With r2SCAN+rVV10, we obtain for a (10-10)-oriented wurtzite gallium(III) phosphide surface in P63mc a surface formation energy of 0.9 J m-2. Experimentally, GaP (zinc-blende, F-43m) has a surface energy of 1.9 J/m² ((110) face).
Calculations on the (311) surface of Nb2NiSi2 in C2/m (no spin) with DFT (r2SCAN) yield a work function of 4.3 eV.
Calculations on hcp metallic lithium with DFT (r2SCAN) yield a magnetization M of 0.0 μB/atom.
Calculations on Zn2SiTe4 in I-4 with hybrid DFT (HSE06) yield a calculated smallest valence-to-conduction band separation at the same k-point of 1.78 eV and a calculated band gap with SOC of 1.40 eV.
With Boltzmann equation in r2SCAN+rVV10, with Hg's mass set to 24.3, we obtain for ordered Hg0.25Zn0.75Se in Pmn21 (temperature: 300, mass of: Hg, mass: 24.3) a relative coherence contribution to the lattice thermal conductivity at 300 K (BTE, r2SCAN, one element's mass changed) of 3.19 %, a 4-phonon to total scattering rate ratio τ_4ph⁻¹/τ_tot⁻¹ for heat-carrying modes with one element's mass rescaled (phonon BTE, r2SCAN, 300 K) of 23.0 %, a κ-weighted median phonon MFP at 300 K with mass substitution on one element (Boltzmann transport, r2SCAN meta-GGA) of 119.1 nm, a κph,a (300 K, r2SCAN BTE, modified mass for one atomic species) of 6.05 W m-1 K-1, a b-axis lattice thermal conductivity at 300 K (BTE, r2SCAN) with the atomic mass of one element changed of 6.14 W m-1 K-1 and a c-axis lattice thermal conductivity at 300 K from the Boltzmann transport equation in r2SCAN with the atomic mass of one element altered of 6.38 W m-1 K-1.
Calculations on nickelphosphide (trinickel phosphide) with DFT (r2SCAN) yield an average volume per atom of 11 Å³ per atom. Measurements on Ni3P (I-4) find a volume of 10.98 Å³/atom (diffraction).
Calculations on Sc2Zr5O13 in R3 with DD-r2SCANH with spin-orbit coupling yield a DD-r²SCANH Eg(min. direct) − Eg(fundamental) of 0.11 eV.
With phonons at Γ and the response to a field (r2SCAN), we obtain for caesium sodium bismuth chloride in Fm-3m an εs (AMSET input) of 9.8 and an effective polar optical phonon energy ħω_po of 18 meV.
Calculations on Mg3Ag4 in I4/mmm with phonons alone in r2SCAN, at 300 K yield a r2SCAN electron mean free path at 300 K, including any spin-orbit correction of 22.0 nm and a phonon-limited electrical resistivity at 300 K (r2SCAN, including any spin-orbit correction) of 4.65 μΩ·cm.
Calculations on a (110)-oriented IrCu2Ga7 surface in P4/mnc with DFT (r2SCAN) yield a work function of 4.2 eV.
With r2SCAN+rVV10, we obtain for alpha-silver antimony disulfide in C2/c a ρ of 5.25 g/cm³, an energy relative to competing phases of -5 meV/atom and an atomization energy per atom of 3.27 eV/atom. In the lab, it shows a density of 5.29 g/cm³ (miargyrite, X-ray density from unit cell).
With AMSET without the carriers' screening of phonons (r2SCAN's bands fitted to HSE06's, with spin-orbit coupling), we obtain for RbPSe3 in P3121 a POP share of the total hole scattering rate at 900 K (pure crystal) of 97 %, a best-to-worst-axis S²σ ratio at 900 K from AMSET, at the hole concentration that maximises the best-axis S²σ of 10.2, an AMSET best-axis power factor S²σ at optimal hole doping at 900 K of 3.2 μW/(cm K²), an AMSET electrical conductivity at 900 K for a hole concentration of 10¹⁹ cm⁻³ of 1 S/cm and an AMSET carrier mobility at a p-type doping level of 10¹⁹ cm⁻³ and T = 900 K of 1 cm² V⁻¹ s⁻¹.